DFT results

Q: What does AM05 give for Zn3Al2SnO8 (Cm) (on the lattice of Cd3Al2SnO8)?
A: The calculated smallest direct gap is 1.309 eV.

Task: estimate the HSE06@PBE result for ordered ZnS0.25Se0.5Te0.25 (P3m1).
Answer: calculated smallest direct gap 1.216 eV

Experimentally, unstrained TiO2 (rutile, P42/mnm) has a smallest direct gap of 3.2 eV.
Q: What does PBEsol give for rutile (titanium dioxide) (+3% shear strain between [100] and [001])?
A: The calculated smallest direct gap is 1.820 eV.

Measurements on Si3N4 (cubic spinel, Fd-3m) find a band gap of 4.8 eV (powder, soft X-ray absorption and emission spectroscopy).
Q: What does HSE06 give for β-silicon nitride (P6_3/m)?
A: The calculated smallest direct gap is 5.991 eV.

Task: estimate the HSE06@PBE result for tin bismuth niobium oxide (Sn2BiNbO6) (Amm2).
Answer: calculated smallest direct gap 3.479 eV

Q: What does PBE0 give for Al3As2In3PSb3 (Cm) (at 1.5 GPa)?
A: The calculated smallest direct gap is 1.458 eV.

Q: What does HSE06 give for beta-zinc pyrovanadate?
A: The calculated smallest direct gap is 3.916 eV.

Task: estimate the HSE06@PBE result for α-lithium nitride.
Answer: calculated smallest direct gap 2.303 eV

Q: What does HSE06 give for SnSi11 (R3) (+4.5% biaxial strain in the (0001) plane) (remark: doubtful: the step to a band edge, which was taken from another method's bands, may not hold here)?
A: The calculated smallest direct gap is 0.685 eV.

Task: estimate the PBE0@PBE result for W2SSe3 (P3m1).
Answer: calculated smallest direct gap 2.228 eV

Task: estimate the r²SCAN result for cesium tin lead chloride (Cs2SnPbCl6) (P4/mmm) (+2% biaxial strain in the (001) plane, other dimensions held).
Answer: calculated smallest direct gap 1.542 eV

Q: What does GW (G0W0 from LDA) give for BrISn (P3m1) (on the lattice of PbBrI)?
A: The calculated smallest direct gap is 2.919 eV.

Q: What does PBE+D3(BJ) give for 2H-CuInO2 (P63/mmc) (remark: doubtful: the gap is so narrow that the bands may be crossed or inverted)?
A: The calculated smallest direct gap is 0.618 eV.

Task: estimate the HSE06@PBE result for ordered AlSe0.75S0.25 (P3m1) (+1.6% biaxial strain in the (0001) plane).
Answer: calculated smallest direct gap 2.659 eV

Q: What does LDA give for HfZrTiS6 (P3m1) (on the lattice of HfZrTiSe6)?
A: The calculated smallest direct gap is 0.500 eV.

Task: estimate the mBJ result for beryllium zinc oxide (BeZnO2) (Pmn2_1) (-3% biaxial strain in the (001) plane, other dimensions held).
Answer: calculated smallest direct gap 4.173 eV

Experiment gives SrO (Fm-3m) a smallest direct gap of 5.79 eV (at X, at an unstated temperature, by optical measurements, on a single crystal).
Task: estimate the PBEsol result for rock salt strontium oxide.
Answer: calculated smallest direct gap 3.274 eV

Experimentally, SiO2 (P42/mnm) has an optical gap of 8.75 eV (single crystal, 290 K, optical absorption threshold).
Q: What does PBEsol give for α-quartz SiO2 (P3121)?
A: The calculated smallest direct gap is 5.993 eV.

Task: estimate the WC result for Ge6SeTe5 (Cm) (-2% biaxial strain in the (001) plane).
Answer: calculated smallest direct gap 0.633 eV

In the lab, unstrained HgBr2 (Cmc21) shows a band gap of 3.6 eV (diffuse reflectance).
Q: What does rev-vdW-DF2 give for HgBr2 (mercuric bromide) (P4_2/nmc) (-2% biaxial strain in the (001) plane)?
A: The calculated smallest direct gap is 1.172 eV.

When CdI2 (P63mc) is measured, the smallest direct gap is 3.8 eV (at an unstated temperature, by optical reflectivity, on a single crystal).
Q: What does LDA give for 6H-cadmium iodide (P-3m1) (+1.5% biaxial strain in the (0001) plane)?
A: The calculated smallest direct gap is 2.099 eV.

Experiment gives Cd0.5Zn0.5S0.5Se0.5 (wurtzite, P63mc) a band gap of 2.45 eV (film, 300 K, optical transmission).
Task: estimate the mBJ result for ordered Cd0.5Zn0.5S0.5Se0.5 (P3m1) (-1% biaxial strain in the (0001) plane).
Answer: calculated smallest direct gap 1.978 eV

When InP (F-43m) is measured, the band gap is 1.35 eV (300 K).
Q: What does PBE+D3(BJ) give for InP (indium phosphide)?
A: The calculated smallest direct gap is 0.626 eV.

Task: estimate the HSE06 result for CuScW2O8 (P2).
Answer: calculated smallest direct gap 1.845 eV

Task: estimate the HSE06@PBE result for TaNbO5 (C2/m) (at 6 GPa).
Answer: calculated smallest direct gap 4.056 eV

Q: What does HSE06@PBE give for sodium niobium oxide (Na3NbO8) (I-42m)?
A: The calculated smallest direct gap is 5.081 eV.

Measurements on unstrained SnSe2 (P-3m1) find a smallest direct gap of 1.62 eV (optical measurement).
Task: estimate the r2SCAN+rVV10 result for 1T-tin diselenide (+2.4% biaxial strain in the (0001) plane).
Answer: calculated smallest direct gap 0.852 eV

Q: What does PBEsol+D3 give for cesium gold selenide (Cs3AuSe) (P6_3/mmc)?
A: The calculated smallest direct gap is 1.821 eV.

Task: estimate the HSE06@PBE result for N2PbSi (P3m1).
Answer: calculated smallest direct gap 1.904 eV

Q: What does PBE0+D3(BJ) give for O12Si3Sn2Ti (P2) (+2% biaxial strain in the (100) plane)?
A: The calculated smallest direct gap is 6.080 eV.

Q: What does LDA give for hafnium titanium oxide (Hf2TiO6) (I4/mmm) (at 8 GPa)?
A: The calculated smallest direct gap is 1.390 eV.

Q: What does PBEsol give for In2Y3Al3N8 (Cm)?
A: The calculated smallest direct gap is 1.427 eV.